orthorhombic Nb2 Si8 Ta1 Zr1 (C222, No. 21)
functional: WC
density of states within about 0.4 eV of the Fermi level: 0.292 states/eV per atom

hexagonal Co1 Si2 (P6/mmm, No. 191)
functional: DFT (PBE)
density of states within about 0.2 eV of the Fermi level: 1.005 states/eV per atom
energy relative to the fluorite structure: 781.0 meV/atom
spin polarisation near the Fermi level: 2.50 %

WSiAs (P4/nmm)
functional: DFT (r2SCAN)
elastic constant C33: 290.2 GPa
elastic constant C44: 96.50 GPa
Poisson's ratio (Hill average): 0.291
longitudinal speed of sound in a polycrystal: 5.334 km/s
transverse speed of sound in a polycrystal: 2.894 km/s
elastic Debye temperature: 386.2 K

Mg3Zn4O7 (R3m), +2% biaxial strain in the (11-20) plane, other dimensions held
functional: DFT (PBE)
hole mass (harmonic mean over directions): 0.728 m_e
energy relative to the unstrained cell: 8.089 meV/atom
mean in-plane stress, positive in tension: 5.301 GPa

Al4PAs3 (Cm), -2.25% biaxial strain in the (001) plane, other dimensions held
functional: PBE0@PBE
theoretical band gap: 2.89 eV

tetragonal O2 Ti1 (I41/amd, No. 141), with the lattice vectors of HfO2
functional: DFT (PBE)
remark: without LO-TO splitting
highest zone-center phonon: 464 cm-1
measured: unstrained O2 Ti1 (P42/mnm): highest zone-centre phonon = 828 cm⁻¹ (300 K, polarised Raman)

triclinic ordered Sn0.25Si0.75O2 (P1, No. 1)
functional: MACE-MPA-0 (machine-learned potential)
bulk modulus: 31 GPa

hexagonal C2 Si1 Ti1 (P63mc, No. 186), at 12 gigapascals
functional: DFT (PBE)
lowest optical phonon at the zone centre (negative if imaginary): 98.41 cm⁻¹

monoclinic Al3 Ga2 In1 N6 (Cm, No. 8)
functional: MACE-MPA-0 (machine-learned potential)
volume: 11.7 Å³/atom

MgZnTe2 (P-4m2), +3% biaxial strain in the (001) plane
functional: PET-MAD-S 1.6 (machine-learned potential)
volume: 31.7 Å³/atom

Ge2BiSb3Te8 (Cm), at 3 GPa
functional: rev-vdW-DF2
volume: 29.9 Å³/atom

tetragonal ordered Cd0.5Zn0.5Se (P-4m2, No. 115), (001) biaxial strain, ε = +2%
functional: r2SCAN+rVV10
hole mass (harmonic mean over directions): 0.264 m_e

ferroelectric LiNbO3
functional: DFT (PBEsol)
remark: doubtful
electron effective mass: 1.46 m_e

SiO2 (P6222), at 5 GPa
functional: hybrid DFT (HSE06)
theoretical band gap: 7.41 eV
measured: SiO2 (phase not stated) at ambient pressure: band gap = 8.8 eV (approximate value)

TaNi (Pm-3m), on the lattice of TaRu
functional: DFT (PBEsol)
magnetic moment: 0.00 μB/atom

monoclinic As3 Cl3 Cs4 (Cm, No. 8)
functional: DFT (PBE)
theoretical band gap: 0.45 eV

RbFeBr4 (P4/mmm)
functional: DFT (PBEsol)
formation energy: -0.93 eV/atom

YB6 (Pm-3m)
functional: DFT (PBE)
formation energy: -0.40 eV/atom

cubic Al1 B3 P4 (P-43m, No. 215)
functional: MACE-MPA-0 (machine-learned potential)
volume: 13.4 Å³/atom

trigonal Hf1 S2 Se2 Sn1 (P3m1, No. 156), at 2 gigapascals
functional: GW (G0W0@PBE)
theoretical band gap: 1.21 eV

Na6PBi (R-3m), +3.6% biaxial strain in the (0001) plane
functional: PW91
volume: 27.2 Å³/atom

omega-phase Nb
functional: DFT (PBEsol)
remark: without LO-TO splitting
highest zone-center phonon: 202 cm-1

trigonal Ba2 Nb1 Se6 Ti1 (P-3m1, No. 164), with the lattice vectors of Ba2TiNbS6
functional: DFT (PBEsol)
mean distance to the nearest neighbour: 2.686 Å
mean distance from the Se site to its 2 nearest neighbours: 2.528 Å

orthorhombic ordered ScTa0.5Nb0.5O4 (Immm, No. 71)
functional: DFT (PBEsol)
formation energy: -3.19 eV/atom

trigonal Cd1 S1 Se2 Zn2 (P3m1, No. 156)
functional: HSE06@PBE
theoretical smallest direct gap: 2.219 eV

Sc2AlGaSiO8 (Cm)
functional: PBE0
theoretical smallest direct gap: 6.424 eV

Ba2TiSnO6 (P4/mmm), +1% biaxial strain in the (001) plane
functional: AM05
theoretical smallest direct gap: 2.032 eV

fcc Ir
functional: GFN1-xTB (tight binding)
longitudinal speed of sound in a polycrystal: 4.121 km/s
transverse speed of sound in a polycrystal: 2.265 km/s
elastic Debye temperature: 303.1 K
measured: longitudinal speed of sound = 5380 m/s, or 5.38 km/s (fcc, 293 K), transverse speed of sound = 3.145 km/s (298 K, quasi-isotropic), Debye temperature = 420 K (calorimetric, limit T to 0 K)

ZrNb3N4 (R-3m), at 6 GPa
functional: DFT (PBEsol)
remark: doubtful
density of states within about 0.2 eV of the Fermi level: 0.445 states/eV per atom

S1 Se5 W3, 2D form, strained +1% along both in-plane axes
functional: PET-OMat-S (machine-learned potential)
energy relative to the unstrained cell: 2.753 meV/atom
mean in-plane stress, positive in tension: 1.375 N/m

rhombohedral Co7 Mo3 Nb2 Ti1 (R3m, No. 160)
functional: PW91
density of states within about 0.4 eV of the Fermi level: 1.244 states/eV per atom
spin polarisation near the Fermi level: -3.49 %
largest spin moment on one atom: 0.839 μB

Al2In2NAs2Sb (Pmm2)
functional: DFT (PBE)
density: 5.015 g/cm³
mean distance to the nearest neighbour: 2.351 Å
lattice constant a: 3.956 Å
lattice constant b: 8.344 Å
lattice constant c: 5.709 Å
mean distance from the N site to its 4 nearest neighbours: 2.192 Å